Calculated properties

Hf2CN4 (#164) by GGA-PBEsol -> minimum optical phonon frequency ω_min at the Γ point (imaginary modes negative) 114.6 cm⁻¹, average high-frequency dielectric constant 6.422, directionally averaged long-wavelength refractive index 2.534, linear birefringence (e-ray index minus o-ray index) 0.384
AgAuCl4 (silver tetrachloroaurate) (#15), +1% (001) biaxial strain by SOGGA11-X -> computed lowest direct band-gap energy E_dir 3.816 eV
Sr4Cd3AgIn4 (#6) by GGA-PBEsol -> E_f -0.44 eV/atom
FeCu2Al4 (#139) by PET-OMat-S (machine-learned potential) (remark: without LO-TO splitting) -> highest optical phonon frequency at Γ 378 cm⁻¹
AgGeSeS2 (#12) by rVV10 -> average nearest-neighbor distance around Ag (CN = 4) 2.592 Å
CaAg2 (#74), -3% (010) biaxial strain by MACE-MPA-0 (machine-learned potential) (remark: without LO-TO splitting) -> highest optical phonon frequency at Γ 165 cm⁻¹
ordered MgSe0.5Te0.5 (#122), -1.2% (001) biaxial strain by PBEsol+SOC -> computed lowest direct band-gap energy E_dir 2.095 eV
K2MoCl4Br2 (#139) by GGA-PBEsol -> minimum optical phonon frequency ω_min at the Γ point (imaginary modes negative) -36.54 cm⁻¹
BTe (#166) by rev-vdW-DF2 (remark: without LO-TO splitting) -> highest optical phonon frequency at Γ 990 cm⁻¹
TaNb2TiN4 (#156) by PET-MAD-S 1.6 (machine-learned potential) -> V/N 10.6 Å^3/atom
zinc-blende InSb (F-43m) by LDA -> V/N 33.7 Å^3/atom [experimental value: volume = 33.85 Å³/atom (diffraction)]
BaSrCa2Ge2 (Pmn21) by SevenNet-l3i5+D3(BJ) (machine-learned potential) -> E_f -0.66 eV/atom
RbKAuP (#11) by PBEsol+D3(BJ) -> harmonic mean of the directional hole effective masses 1.326 mₑ
AgAlS2 (silver aluminum sulfide) (#166) by SCAN+rVV10 -> computed bandgap 2.04 eV [experimental value: AgAlS2 (I-42d): band gap = 3.13 eV (single crystal, room-temperature gap)]
Cs4TlCl5 (#79), uniaxial ε_[100] = +2.4%, ε⊥ = 0 by r²SCAN -> ΔE vs. the undeformed cell 2.025 meV atom⁻¹, longitudinal stress in uniaxial tension (+) or compression (−) 0.630 GPa
Hf2CuPd (#225) by PET-OMat-S (machine-learned potential) -> minimum optical phonon frequency ω_min at the Γ point (imaginary modes negative) 69.40 cm⁻¹